DFT results

Task: estimate the LAK result for GaF3 in R-3c (on the r2SCAN structure).
Answer: calculated least direct gap 6.38 eV
Experimentally, it has a band gap of 9.6 eV (rhombohedral).

Q: What does G0W0 from HSE06 give for triclinic Hg7InS6Cl5 in P-1 (on the r2SCAN+rVV10 structure)?
A: The calculated least direct gap is 3.07 eV.

Task: estimate the an optimally tuned hybrid with spin-orbit coupling result for cubic ZnCo2O4 in Fd-3m (on the r2SCAN+U structure).
Answer: calculated least direct gap 2.41 eV
When ZnCo2O4 (Fd-3m) is measured, the optical gap is 2.26 eV (film, optical transmission).

Q: What does MS2 give for cubic Sr(NO3)2 in Pa-3?
A: The calculated least direct gap is 4.31 eV.

Task: estimate the B3LYP result for monoclinic Pb2VO2(SeO3)2Cl in P21 (on the r2SCAN structure).
Answer: calculated least direct gap 2.95 eV

Q: What does r2SCANh give for otavite (CdCO3) in R-3c?
A: The calculated least direct gap is 5.38 eV.

Task: estimate the mBJ result for CoGa2O4 in Imma (on the r2SCAN+U structure).
Answer: calculated least direct gap 2.53 eV

Task: estimate the r2SCAN+D4 result for monoclinic Bi4O3(BO3)2 in P21/c.
Answer: calculated least direct gap 3.28 eV
When Bi4O3(BO3)2 (P21/c) is measured, the band gap is 3.02 eV.

Q: What does AM05 give for TlInP2Se6 in P-1 (remark: it relaxed far from the starting structure)?
A: The calculated least direct gap is 1.66 eV.

Q: What does rev-vdW-DF2 give for monoclinic Zn2MoO4(TeO3) in P21?
A: The calculated least direct gap is 3.38 eV.

Task: estimate the DFT-r2SCAN result for orthorhombic PbB4O7 in Pmn21.
Answer: calculated least direct gap 5.46 eV

Task: estimate the DFT-PBE result for spinel MnCr2S4 in Fd-3m.
Answer: calculated least direct gap 0.35 eV

Task: estimate the PBE+D3 result for rutile SnO2 in P42/mnm.
Answer: calculated least direct gap 0.84 eV
In experiments on it, the band gap is 3.54 eV (rutile, 298 K, direct).

Q: What does evGW0 give for RbAuCl4 in C2/c (on the r2SCAN+rVV10 structure)?
A: The calculated least direct gap is 4.79 eV.

Q: What does RPBE give for orthorhombic BeSiN2?
A: The calculated least direct gap is 5.38 eV.

Q: What does r2SCAN0 give for Rb3Sb2Br9 in P-3m1?
A: The calculated least direct gap is 3.21 eV.
When it is measured, the optical gap is 2.48 eV.